Calculated properties

Crystal & Symmetry & Case & Theory & Remark & Result & experimental value \\
\hline
Al3YLa2O9 & Cmmm & -0.8% biaxial strain in the (001) plane & DFT (PBE) & - & unit cell dimension a 5.313 angstrom; b-axis lattice constant 15.92 angstrom; unit-cell edge length c 3.806 angstrom; crystallographic density Dx 6.104 g/cm^3; average distance from each atom to its closest neighbor 2.028 angstrom; shortest Al nearest-neighbour distance 1.869 angstrom & - \\
TaP & P-6m2 & - & DFT (r2SCAN) & without LO-TO splitting & maximum zone-center phonon frequency (no LO-TO splitting) 366 1/cm & TaP (non-centrosymmetric body-centred tetragonal (NbAs type), I41md): highest zone-centre phonon = 410.9 cm⁻¹ (single crystal, 300 K, polarized micro-Raman) \\